DFT results

According to rVV10, Ca2SnGeCl8 in P-1 has a shear modulus (Hill average) of 9.83 GPa, a Young's modulus (Hill average) of 25.38 GPa, a highest zone-centre vibration of the computed cell of 261.2 cm⁻¹ and a Poisson's ratio (Hill average) of 0.291.
At the LDA level, LaCo2SbAs in Fmm2 (remark: doubtful: it includes the strain energy of another functional's geometry) shows an energy of mixing from LaCo2As2 and LaCo2Sb2 in the I4/mmm structure of 6.080 meV/atom.
At the HISS level, Ti2CO in I4_1/amd (remark: without LO-TO splitting) shows a highest zone-center phonon frequency of 734 cm-1.
At the GGA-PBEsol level, CaMgAu2 in P4/mmm (remark: doubtful: it relaxed to a cell whose proportions differ from the given one's by over 8%) shows a density of states within about 0.4 eV of the Fermi level of 0.389 states/eV per atom.
According to TM, Mn5Si in R32 (remark: doubtful) has a formation energy of -0.2 eV/atom.
According to HSE, Rb2Li2GeO4 in C2/m has a calculated band gap of 4.3 eV.
At the rVV10 level, GaBrI2 in C2/m (pressure: 3 GPa) shows a volume of 34 Å³/atom.
According to HISS, NiAs-type SnCu in P6_3/mmc (biaxial ε∥ = +1%, (0001) plane) has a calculated band gap of 0.0 eV.
At the GGA-PBEsol level, Be2ZnCdSe4 in I-4 shows a mean electron effective mass of 0.17 m_e.
At the BLYP level, MgHg2WN4 in I-42m shows a hole mass (harmonic mean over directions) of 2.980 m_e.
According to WC, ordered AlAs0.5Sb0.5 in P3m1 (remark: doubtful: the gap is so narrow that the bands may be inverted) has a hole mass (harmonic mean over directions) of 0.210 m_e.
According to r²SCAN, Cs2AuCl in Cmcm (-1.2% biaxial strain in the (001) plane) has an energy relative to the unstrained cell of 0.823 meV/atom and a mean in-plane stress, positive in tension of -0.265 GPa.
According to SevenNet-0 (machine-learned potential), CdAl4P4Te in R3m (ε_[11-20] = +1%, uniaxial) has an energy relative to the unstrained cell of 0.541 meV/atom and a uniaxial stress, positive in tension of 0.762 GPa.
According to HSE, MnCoRhSn in Pmmm (remark: doubtful: it relaxed to a cell whose proportions differ from the given one's by over 8%) has a density of states within about 0.2 eV of the Fermi level of 0.352 states/eV per atom, a spin polarisation near the Fermi level of -17.20 %, a shear modulus (Hill average) of 63.32 GPa, a Young's modulus (Hill average) of 164.0 GPa, a largest spin moment on one atom of 4.256 μB and a Poisson's ratio (Hill average) of 0.295.
At the MS0 level, NiPd3Si8 in Pm-3m shows a formation energy of -0.1 eV/atom.
According to GGA-PBEsol, Ti2NbAlC2 in P3m1 has a density of states within about 0.4 eV of the Fermi level of 0.328 states/eV per atom, a shear modulus (Hill average) of 133.0 GPa, a Young's modulus (Hill average) of 319.6 GPa, an elastic constant C11 of 363.1 GPa, an elastic constant C12 of 91.14 GPa and an elastic constant C13 of 98.88 GPa.
According to SCAN, GeSi2 in I-4m2 (biaxial ε∥ = -3%, (001) plane) has a calculated band gap of 0.4 eV.
According to GGA-PBEsol, C40 niobium disilicide has a volume of 14 Å³/atom. In the lab, it shows a volume of 14.60 Å³/atom (diffraction).
According to PET-OMat-S (machine-learned potential), Ir4Ga3Zn in P4/mmm (remark: without LO-TO splitting) has a highest zone-center phonon frequency of 251 cm-1.
At the HSE level, Sn2TaNbO7 in Cm shows a calculated smallest direct gap of 2.759 eV.
At the r²SCAN level, CeMnGe in P4/nmm shows a density of states within about 0.4 eV of the Fermi level of 1.772 states/eV per atom and a highest zone-centre vibration of the computed cell of 273.4 cm⁻¹.
At the AM05 level, tetragonal PTO in P4mm (ε_[100] = -1.2%, uniaxial) shows an energy relative to the unstrained cell of 0.940 meV/atom and a uniaxial stress, positive in tension of -1.674 GPa.
According to LDA, Sc3Se2S in Immm (+2% strain along [001], no Poisson relaxation) has a density of states within about 0.2 eV of the Fermi level of 0.510 states/eV per atom, an energy relative to the unstrained cell of 3.499 meV/atom and a uniaxial stress, positive in tension of 2.955 GPa.
At the GGA-PBEsol level, RbScO2 in P63/mmc (at 1.5 GPa) shows a lowest optical phonon at the zone centre (negative if imaginary) of 72.30 cm⁻¹.